Bh-ordered CoPt
functional: PBEsol
V/N: 13.1 Å³ per atom
measured: CoPt (P4/mmm): volume 13.34 Å³/atom (diffraction)

cubic KLaSn2O6 in Fm-3m
functional: PBE
calculated density: 6.164 g/cm3
mean nearest-neighbour distance: 2.219 Å
average distance from the Sn site to its 6 nearest neighbors: 2.050 Å

Hf2ZrC3 in P-3m1
functional: PBE
V/N: 12.8 Å³ per atom

Y4SiO8 in C2/m, at 1.5 GPa
functional: PBEsol
computed minimum direct band gap: 3.624 eV